First-principles data

* B1 In3 P4 (space group #25): MGGAC m$_h$* (harmonic average over directions) 0.241 m0
* gurimite (barium orthovanadate), -1% (0001) biaxial strain: HSE06 computed lowest direct bandgap 5.677 eV, strain energy 1.245 meV atom⁻¹, average of the two in-plane principal stresses (tension taken as positive) -1.270 GPa [experimental value: unstrained Ba3V2O8 (rhombohedral, R-3m): optical gap 4.0 eV (fundamental absorption boundary, optical absorption)]
* Ca2 Pt1 Se1 (space group #123): PET-MAD-S 1.6 (machine-learned potential) c$_{44}$ 16.30 GPa, Poisson's ratio (Voigt–Reuss–Hill average) 0.274, isotropic aggregate V$_P$ 3.806 km s⁻¹, polycrystalline shear wave velocity 2.124 km s⁻¹, elastic-constant Debye temperature T$_D$ 239.7 K
* ZrSi2 (space group P6222): r2SCAN N(E) within ~0.2 eV of E$_F$ 0.403 states/eV per atom, energy relative to the Cmcm phase 167.5 meV atom⁻¹
* Hg2 Mg1 Mn2 Te5 (space group #44), in the MgCd$_2$Hg$_2$Te$_5$ lattice: r2SCAN50 magnetic moment per atom 1.00 Bohr magnetons per atom
* Al4 Ta1 Y1 (space group #216): rev-vdW-DF2 (remark: doubtful: it includes the strain energy of another functional's geometry) formation energy per atom -0.31 eV per atom
* Mg1 P2 (space group #33): r2SCAN formation energy per atom -0.48 eV per atom
* Cd2 Mn1 S3 (space group #186), +2% (11-20) biaxial strain: PBEsol (remark: not the ground state) maximum atom-resolved spin moment 4.266 μB, strain energy 4.770 meV atom⁻¹, average of the two in-plane principal stresses (tension taken as positive) 1.662 GPa
* Lu4 O9 Sr3 (space group #146): r2SCAN density 7.497 g/cm^3, nearest-neighbor distance averaged over all atoms 2.228 Å, lattice constant a 5.862 Å, lattice constant c 24.71 Å, mean nearest-neighbour (NN) distance of strontium for a coordination number of 3 2.489 Å
* Mo1 Pd1 V2 (space group #123): PBEsol formation energy per atom -0.12 eV per atom
* Mg1 O2 S2 Zn3 (space group #25): LDA frequency of the highest optical mode at Γ in the computed cell 590.4 cm⁻¹
* Mo2 Ni1 Ti3 (space group #123): HSE06 formation energy per atom -0.13 eV per atom
* Ir1 La1 Na1 Sr2 (space group #123): HSE06 frequency of the lowest Γ-point optical mode (negative values denote imaginary frequencies) 57.79 cm⁻¹
* Cl6 Cs1 In1 K2 (space group #146), -1% (0001) biaxial strain: r2SCAN strain perpendicular to the (0001) plane 1.359 %
* alpha-nitrogen (space group #205), external pressure of 1.5 GPa: HSE06+BSE electron–hole binding energy of the lowest direct excitonic state 5.638 eV, refractive index at 589 nm including excitonic effects 1.453 [experimental value: N2 (Pa-3): refractive index 1.22 (film, at 632.8 nm, 20 K)]
* TiTe2 (space group Fd-3m): LDA computed band gap 0.00 eV [experimental value: TiTe2 (P-3m1): band gap 0 eV (metallic, no gap)]
* Ag2 Ba3 Mg1 (space group #123): HSE06 frequency of the lowest Γ-point optical mode (negative values denote imaginary frequencies) 36.70 cm⁻¹
* La2 O6 Pb1 Sr1 (space group #148): r2SCAN+rVV10 mean atomic volume 16.4 Å3/atom
* Hf2NbCN2 (space group I4mm): PET-OMat-S (machine-learned potential) frequency of the lowest Γ-point optical mode (negative values denote imaginary frequencies) 122.3 cm⁻¹
* Ga1 Mg1 Pd1 Y1 (space group #216): r2SCAN (remark: doubtful: two programs disagree under PBEsol) room-temperature resistivity 39.3 μΩ cm
* Sc2SSe2 (space group Immm): MS0 computed band gap 0.97 eV
* V2CGe (space group P63/mmc): LDA N(E) within ~0.2 eV of E$_F$ 0.652 states/eV per atom
* Ba2 Ge1 Se4 (space group #40), -2.4% biaxial (001) strain at constant perpendicular cell length: HISS computed lowest direct bandgap 3.173 eV
* L12 PdCu$_3$ (space group #221), external pressure of 1.5 GPa: HSE06 mean atomic volume 12.7 Å3/atom [experimental value: PdCu3 (Pm-3m) at ambient pressure: volume 12.56 Å³/atom (diffraction)]